monoclinic Ga2S3 (C2/m, No. 12) | r²SCAN+rVV10 | pressure coefficient of the band gap dE_g/dP: 9.0 meV/GPa | computed slope of Eg versus the natural logarithm of volume: -0.25 eV | computed dE_g^dir/d ln V: -0.57 eV | hydrostatic bulk modulus: 27.9 GPa; vs measured: Ga2S3 (Cc): bulk modulus = 47 GPa (powder, high-pressure X-ray diffraction)